AgCa₂GaTe₄ (I4̄2m) | GGA-PBEsol | enthalpy of formation: -0.72 eV/atom
NiAuPd3In (P-6m2) | LAK (remark: doubtful: it includes the strain energy of another functional's geometry) | enthalpy of formation: -0.11 eV/atom
Cu₂RhF₆ (R3̄) | r²SCAN+D3(BJ) | enthalpy of formation: -1.55 eV/atom
MnPt₄Cu₃ (Pmmm) | BEEF-vdW (remark: doubtful: it includes the strain energy of another functional's geometry) | enthalpy of formation: -0.23 eV/atom
TiAuB (P3̄m1) | HSE (remark: doubtful: it includes the strain energy of another functional's geometry) | enthalpy of formation: -0.69 eV/atom
KFe₂S₂ (I4/mmm) | DFT-LDA (remark: doubtful: it includes the strain energy of another functional's geometry) | enthalpy of formation: -0.89 eV/atom
Cu₃LaAs₂ (P3̄m1) | GGA-PBEsol | enthalpy of formation: -0.55 eV/atom
FePdTi₂ (P4/mmm) | rMS-RPBEl (remark: doubtful: it includes the strain energy of another functional's geometry) | enthalpy of formation: -0.41 eV/atom
Ag₂SnSSe₂ (Cmc2₁) | PET-MAD-S 1.6 (machine-learned potential) | enthalpy of formation: -0.29 eV/atom
uranium arsenide (UAs) (P6₃/mmc) | MACE-MPA-0 (machine-learned potential) | enthalpy of formation: -0.26 eV/atom; vs measured: UAs (Fm-3m): formation enthalpy -234.3 kJ/mol (298.15 K, National Bureau of Standards selected thermochemical value)
MoTaS₄ (P6̄m2) | rMS-RPBEl (remark: doubtful: it includes the strain energy of another functional's geometry) | enthalpy of formation: -0.81 eV/atom
AuSnSb (F-43m) | r²SCAN | enthalpy of formation: 0.03 eV/atom